At the PET-MAD-S 1.6 (machine-learned potential) level, LaYCu2Ge2 (P-3m1) shows a volume of 21 Å³ per atom. According to HISS, Ga7P2As4Sb (R3m) has a calculated band gap of 0.9 eV. At the MACE-MPA-0 (machine-learned potential) level, LaZnAl (Ima2) shows a formation energy of -0.4 eV per atom. According to PET-OMat-S (machine-learned potential), Sr3Hf2TiPt6 (Cmmm) has a formation energy of -0.9 eV per atom. According to vdW-DF2, SnBi4S7 (P-3m1) (-1.2% uniaxial strain along [11-20]) has a volume of 29 Å³ per atom. According to RS-DDH, NaLi2SeCl (I4mm) has a calculated smallest direct gap of 4.841 eV. At the rVV10 level, Na2PtI6 (R-3) (+1.5% uniaxial strain along [11-20]) shows an energy relative to the unstrained cell of 0.454 meV/atom and a uniaxial stress, positive in tension of 0.279 GPa. According to DFT-HSE06, ScBr2I (C2/m) (on the lattice of TlBr2I) has a calculated smallest direct gap of 0.610 eV. According to DFT (LDA), LiTiRhPb (F-43m) has a bulk modulus of 141 GPa. At the DFT-PBEsol level, Cs4PdPtH4 (Cmmm) shows an electron effective mass of 0.38 electron masses. According to Stillinger-Weber (force field), Cd2HgZn3Se6 (P3m1) has a volume of 25 Å³ per atom. According to DFT-r2SCAN, GaAl2NP2 (Imm2) (at 3 GPa) has a lattice constant a of 3.604 Å, a lattice constant b of 10.85 Å, a lattice constant c of 5.011 Å, a density of 3.384 g/cm³, a mean distance to the nearest neighbour of 2.054 Å and a shortest distance from Al to its first shell of neighbours of 1.872 Å. According to vdW-DF3-opt2, Sc2InGaN4 (P2/m) (+2.4% biaxial strain in the (001) plane) has a calculated band gap of 1.3 eV. At the MACE-MPA-0 (machine-learned potential) level, LiFeF6 (P312) shows a lowest optical phonon at the zone centre (negative if imaginary) of 74.52 cm⁻¹. At the DFT-r2SCAN level, Cu2CdSnSSe3 (Cm) (+2% uniaxial strain along [010]) (remark: without LO-TO splitting) shows a highest zone-center phonon of 310 cm⁻¹. According to DFT-r2SCAN, D023 Pd3In (-1% biaxial strain in the (100) plane) has a volume of 16 Å³ per atom. In experiments on CuSbSe2 (Pnma), the formation enthalpy is -98.4 kJ/mol (at 298 K, by electromotive force measurements). According to PET-OMAD-S (machine-learned potential), příbramite (copper antimony diselenide) has a formation energy of -0.2 eV per atom. At the B3PW91 level, TaIrCuAl (F-43m) shows a calculated smallest direct gap of 2.066 eV. According to r2SCAN+SOC, Sc6Cr2InS3 (C2/m) (remark: not the ground state) has a magnetic moment of 0.7 μB per atom. Experiment gives ZrAs (P63/mmc) a volume of 20.16 Å³/atom (diffraction). According to DFT-r2SCAN, TiP-type zirconium monoarsenide (P63/mmc) (started as P63/mmc) has a volume of 20 Å³ per atom. According to HISS, Sr2Mg2Pd2Sn3Ge (C2) has a volume of 24 Å³ per atom. According to r2SCAN-L, Pb6HgSTe6 (R3m) (remark: doubtful: it includes the strain energy of another functional's geometry) has a formation energy of -0.4 eV per atom. According to DFT-r2SCAN, ZrRu3O8 (Immm) (on the lattice of TiRu3O8) has a calculated band gap of 0.0 eV. According to DFT-PBEsol, In5AlP4As2 (P3m1) (+1.6% biaxial strain in the (0001) plane) (remark: without LO-TO splitting) has a highest zone-center phonon of 416 cm⁻¹. At the BEEF-vdW level, CsRbAu2F8 (Imm2) (remark: doubtful) shows an electron effective mass of 3.66 electron masses. According to DFT (LDA), Nb3Au (Pm-3n) has a density of states within about 0.4 eV of the Fermi level of 1.133 states/eV per atom. According to TM, V2AlC MAX phase (P63/mmc) has a density of states within about 0.2 eV of the Fermi level of 0.552 states/eV per atom. According to DFT-HSE06, gallium niobate (F-43m) has a calculated smallest direct gap of 6.591 eV, a shear modulus (Hill average) of 18.85 GPa, a Young's modulus (Hill average) of 53.07 GPa, an elastic constant C11 of 111.6 GPa, an elastic constant C12 of 88.31 GPa and an elastic constant C44 of 26.00 GPa. According to TPSS, Sn2GeSi (R3m) (-3% biaxial strain in the (0001) plane) has a calculated band gap of 0.0 eV. According to TASK, RbY2TlSe4 (P-6m2) has a calculated smallest direct gap of 3.775 eV. According to DFT-r2SCAN, PbGe (Pmma) (on the lattice of SnGe) has a mean distance to the nearest neighbour of 2.572 Å and a mean distance from the Pb site to its 4 nearest neighbours of 2.753 Å. According to DFT-HSE06, BaAu2Ga2 (I4/mmm) (+2.25% uniaxial strain along [001], other dimensions held) has a lowest optical phonon at the zone centre (negative if imaginary) of 53.80 cm⁻¹.